{"compound": "WIrCoCu", "space_group": "No. 216", "method": "GGA-PBEsol", "Fermi-surface average of vF [10⁵ m/s]": 2.680, "spin polarization near the Fermi level [%]": 53.63, "elastic tensor component C11 [GPa]": 274.6, "elastic tensor component C12 [GPa]": 288.9, "elastic tensor component C44 [GPa]": 127.5}
{"compound": "NbN", "space_group": "No. 225", "method": "GGA-PBEsol", "Fermi-surface average of vF [10⁵ m/s]": 9.004, "G_VRH [GPa]": 136.9, "aggregate Young's modulus Y (VRH) [GPa]": 361.7, "elastic tensor component C11 [GPa]": 716.2, "elastic tensor component C12 [GPa]": 146.4, "elastic tensor component C44 [GPa]": 79.75, "experimental value": "shear modulus = 165 GPa (Voigt average of elastic constants measured by neutron scattering), Young's modulus = 360 GPa (cubic, 298 K), C11 = 608 GPa (295 K, neutron scattering), C12 = 134 GPa (295 K, neutron scattering), C44 = 117 GPa (295 K, neutron scattering)"}
{"compound": "CuInSb", "space_group": "No. 107", "method": "HSE03", "remark": "doubtful", "Fermi-surface average of vF [10⁵ m/s]": 11.40}
{"compound": "CdZr₂Mo", "space_group": "No. 123", "method": "vdW-DF-C09", "remark": "doubtful", "Fermi-surface average of vF [10⁵ m/s]": 3.638}
{"compound": "Al", "space_group": "P6/mmm", "method": "LDA (VWN)", "remark": "doubtful", "Fermi-surface average of vF [10⁵ m/s]": 13.76}
{"compound": "WCo₂Ni", "space_group": "No. 123", "method": "r2SCAN meta-GGA", "Fermi-surface average of vF [10⁵ m/s]": 2.479}
{"compound": "TaMnAl₂", "space_group": "No. 123", "system": "same cell size and shape as VMnAl₂", "method": "GGA-PBEsol", "remark": "doubtful", "Fermi-surface average of vF [10⁵ m/s]": 3.468}
{"compound": "AgInSeTe", "space_group": "No. 160", "method": "WC", "remark": "doubtful", "Fermi-surface average of vF [10⁵ m/s]": 3.225}
{"compound": "LaBi", "space_group": "No. 123", "system": "1.5 GPa", "method": "SCAN", "remark": "doubtful", "Fermi-surface average of vF [10⁵ m/s]": 3.830}
{"compound": "tetra-auricupride (AuCu)", "system": "+0.8% uniaxial strain parallel to [110]", "method": "GGA-PBEsol", "remark": "doubtful", "Fermi-surface average of vF [10⁵ m/s]": 9.261}
{"compound": "Au₃Sn", "space_group": "No. 225", "method": "SCAN", "remark": "doubtful", "Fermi-surface average of vF [10⁵ m/s]": 11.00}
{"compound": "α-Mg", "method": "GGA-PBEsol", "Fermi-surface average of vF [10⁵ m/s]": 10.38}
{"compound": "I", "space_group": "No. 139", "method": "rVV10", "remark": "doubtful", "Fermi-surface average of vF [10⁵ m/s]": 12.17}
{"compound": "SrIn₂", "space_group": "No. 191", "method": "DFT-LDA", "Fermi-surface average of vF [10⁵ m/s]": 7.831}
{"compound": "Pr₂ZnSi", "space_group": "No. 123", "method": "DFT-LDA", "Fermi-surface average of vF [10⁵ m/s]": 0.516, "spin polarization near the Fermi level [%]": 86.69, "largest local spin magnetic moment μ_spin [μ_B]": 2.017}
{"compound": "PdCuIn₂", "space_group": "No. 187", "method": "DFT-LDA", "remark": "doubtful", "Fermi-surface average of vF [10⁵ m/s]": 6.726}
{"compound": "BaAu₂", "space_group": "No. 191", "system": "same cell size and shape as BaGe₂", "method": "r2SCAN meta-GGA", "remark": "doubtful", "Fermi-surface average of vF [10⁵ m/s]": 5.438}
{"compound": "Cu₃Ag", "space_group": "No. 139", "system": "same cell size and shape as Cu₃In", "method": "AM05", "remark": "doubtful", "Fermi-surface average of vF [10⁵ m/s]": 11.08}
{"compound": "TaN", "space_group": "P63mc", "method": "GGA-PBEsol", "remark": "doubtful", "Fermi-surface average of vF [10⁵ m/s]": 3.073}
{"compound": "Ag₂NiAu", "space_group": "No. 123", "system": "4.5 GPa", "method": "TPSS", "Fermi-surface average of vF [10⁵ m/s]": 4.773}
{"compound": "Ag2Se", "space_group": "P-3m1", "method": "r2SCAN+rVV10", "remark": "doubtful", "Fermi-surface average of vF [10⁵ m/s]": 3.892}
{"compound": "L12 Ni₃Sn", "system": "-1% isotropic strain within the (001) plane", "method": "PBEsol+SOC", "Fermi-surface average of vF [10⁵ m/s]": 1.479}
{"compound": "B2 IrAl", "method": "DFT-LDA", "remark": "doubtful", "Fermi-surface average of vF [10⁵ m/s]": 3.624}
{"compound": "CaNiO₂", "space_group": "No. 123", "method": "r2SCAN-L", "remark": "doubtful", "Fermi-surface average of vF [10⁵ m/s]": 2.337, "largest local spin magnetic moment μ_spin [μ_B]": 0.322}
{"compound": "AgPd₂Zn", "space_group": "No. 123", "system": "P4/mmm starting geometry", "method": "r2SCAN meta-GGA", "remark": "doubtful", "Fermi-surface average of vF [10⁵ m/s]": 9.763}
{"compound": "CaZn₂Ga", "space_group": "No. 166", "method": "r2SCAN meta-GGA", "remark": "doubtful", "Fermi-surface average of vF [10⁵ m/s]": 7.448}
{"compound": "AlGa₂", "space_group": "No. 139", "system": "same cell size and shape as InGa₂", "method": "HSE06 hybrid DFT", "remark": "doubtful", "Fermi-surface average of vF [10⁵ m/s]": 12.18}
{"compound": "TiSe₂", "space_group": "No. 166", "system": "+2.4% (0001) biaxial strain, out-of-plane dimension fixed", "method": "DFT-LDA", "Fermi-surface average of vF [10⁵ m/s]": 3.092}
{"compound": "AuAg", "space_group": "No. 221", "method": "SCAN", "remark": "doubtful", "Fermi-surface average of vF [10⁵ m/s]": 11.74}
{"compound": "Ag₂CuSn", "space_group": "No. 156", "method": "DFT-LDA", "remark": "doubtful", "Fermi-surface average of vF [10⁵ m/s]": 9.277}
{"compound": "In₂Se", "space_group": "No. 164", "method": "GGA-PBEsol", "remark": "doubtful", "Fermi-surface average of vF [10⁵ m/s]": 8.796}
{"compound": "3R-NbS₂", "system": "+1% uniaxial strain parallel to [11-20]", "method": "rev-vdW-DF2", "Fermi-surface average of vF [10⁵ m/s]": 2.247, "ΔE vs. the undeformed cell [meV atom⁻¹]": 0.812, "axial stress under uniaxial loading (tensile positive) [GPa]": 1.485}